Calculated properties

PET-OMAD-S (machine-learned potential) gives ordered Mg0.75Zn0.25Se (space group P3m1) a volume of 25.2 Å³/atom. r2SCAN meta-GGA predicts that In2GaSb3 (space group Imm2) (+3.6% uniaxial strain along [100]) has a volume of 33.6 Å³/atom. r2SCAN meta-GGA gives ordered Mg0.2Zn0.8O (space group C2/m) a volume of 9.6 Å³/atom. r2SCAN meta-GGA predicts that Al2BiLaO6 (space group P4/mmm) has a volume of 10.7 Å³/atom. DFT (PBEsol) predicts that ZnNi4Zr (space group F-43m) has a volume of 12.4 Å³/atom. SevenNet-l3i5 (machine-learned potential) gives NiCoFe (space group P3m1) (uniaxially strained by +1.5% along [0001]) a volume of 10.9 Å³/atom. Stillinger-Weber (force field) predicts that Zn5S2SeTe2 (space group Imm2) has a volume of 23.9 Å³/atom. DFT (PBE) predicts that Zn6SSe5 (space group Cm) has a volume of 23.0 Å³/atom. In experiments on C (Fd-3m), the volume is 5.67 Å³/atom (323 K, diffraction). rev-vdW-DF2 predicts that C (space group Fd-3m) has a volume of 5.7 Å³/atom. In experiments on CoSi2 (Fm-3m) at ambient pressure, the volume is 12.87 Å³/atom (diffraction). PET-OMat-S (machine-learned potential) gives fluorite-type CoSi2 (space group Fm-3m) (at 3 GPa) a volume of 12.6 Å³/atom. WC predicts that HfZnAu2S4 (space group I-42m) has a volume of 22.1 Å³/atom. DFT (PBE) predicts that LuVB4 (space group Pbam) has a volume of 9.7 Å³/atom.